DFT results

Q: What does DFT-PBE give for the (111) surface of fluorite-type CoSi2 in Fm-3m (9.2 Å film)?
A: The work function is 5.2 eV.
Experiment gives CoSi2 (Fm-3m) a work function of 4.62 eV (polycrystal).

Q: What does DFT-r2SCAN give for a neutral Li vacancy (site 2 of 2) in hexagonal LiO in P63/mmc (32-atom cell)?
A: The theoretical widest gap near the Fermi level is 2.591 eV and the theoretical gap between filled and empty levels is 0.000 eV.
Measurements on undoped LiO (P63/mmc) find an optical gap of 3.0 eV (powder, 295 K, UV/Vis diffuse reflectance).